Pt2AuSn4 (R-3m) | PBEsol | volume 21.7 Å³/atom
Ti3Ru4Al (I4/mmm) | PET-OMAD-S (machine-learned potential) | volume 13.8 Å³/atom
niobium oxide arsenate (P4/n) | PBEsol | volume 12.6 Å³/atom
PdFeOTe (P4/nmm) | PBEsol | volume 15.5 Å³/atom
La3CBi (Pm-3m) | r2SCAN+SOC | volume 28.5 Å³/atom
Fr2Se3 (Cmc21) | PBEsol | volume 37.6 Å³/atom
Ti4MoCo3 (P4/mmm) | r2SCAN+rVV10 | volume 13.5 Å³/atom
trititanium aluminide (Pmmn) | r²SCAN | volume 16.6 Å³/atom; vs experiment: Ti3Al (P63/mmc): volume 16.72 Å³/atom (300 K, diffraction)
FeRuCoNi (Fmmm) | PET-OMat-S (machine-learned potential) | volume 11.7 Å³/atom
Ag2TeI6 (R-3) | r2SCAN+rVV10 | volume 35.6 Å³/atom
NiAu (P4/nmm) | EAM (force field) | volume 14.0 Å³/atom
SrMgGaGe2 (I-4m2) | PBEsol | volume 22.0 Å³/atom
La2Sb (I4/mmm) | WC | volume 32.0 Å³/atom; vs experiment: volume 32.32 Å³/atom (diffraction)
Sb2S2Te (R-3m) | PBEsol+D3 (remark: doubtful: it relaxed to a cell whose proportions differ from the given one's by over 8%) | volume 25.5 Å³/atom
K2TaNbO6 (Fm-3m) | LDA | volume 12.4 Å³/atom
ScZrZn2 (Cmcm) | r²SCAN | volume 18.4 Å³/atom
ZnTa2N4 (Fd-3m) | SCAN0 | volume 11.7 Å³/atom
MgZrN2 (I41/amd) | r²SCAN | volume 11.4 Å³/atom
Zr8Ga4BC3 (R-3m) | PBEsol | volume 16.7 Å³/atom
Al3Ga2NP4 (P1) | PBEsol | volume 17.9 Å³/atom
Pb2SeTe (Pmm2) | SCAN+rVV10 | volume 31.9 Å³/atom
Co4Pd3Pt3Ni2 (P1) | PBEsol | volume 12.9 Å³/atom
Sn2GeTe3Se (Cm) | PET-OMAD-S (machine-learned potential) | volume 28.9 Å³/atom
Ta2NbMo9 (Immm) | optPBE-vdW | volume 16.4 Å³/atom